At the HSE06@PBE level, the theta-Al2O3 (001) surface [C2/m] (t_film = 5.5 Å) shows a valence band maximum below the vacuum level of 7.9 eV.
According to HSE06@PBE, the Ta2O5 (010) surface [Pmmn] (t_film = 19.5 Å) has a CBM depth below vacuum of 3.9 eV. As measured, Ta2O5 (phase not stated) has an electron affinity of 3.3 eV.
According to DFT (PBE), the SrCuNiAs2 (100) surface [I-4m2] (t_film = 4.1 Å) (remark: doubtful: it includes the strain energy of another functional's geometry) has an E_surf of 0.7 J/m2.
At the PET-OMAD-S+D3(BJ) (machine-learned potential) level, PbSnI6 [R3] shows a lowest optical phonon frequency at Γ (imaginary shown as negative) of 31.44 cm⁻¹.
At the HSE06@PBE level, LiGaO2 [Pna21] shows a theoretical bandgap of 5.0 eV. In experiments on it, the optical gap is 5.6 eV (at an unstated temperature, on a sample made by ion exchange).
According to optB88-vdW, a freestanding sheet of Hf4S3Se5 [Cm] (1-layer slab) (remark: doubtful) has a valence band maximum below the vacuum level of 5.8 eV.
According to DFT (PBEsol), the TiGeSb (100) surface [P4/nmm] (t_film = 5.5 Å) has a workfunction of 4.3 eV.
According to r2SCAN meta-GGA, the Y2GaAlN4 (010) surface [Cm] (t_film = 3.5 Å) (remark: doubtful: it includes the strain energy of another functional's geometry) has an E_surf of 1.0 J/m2.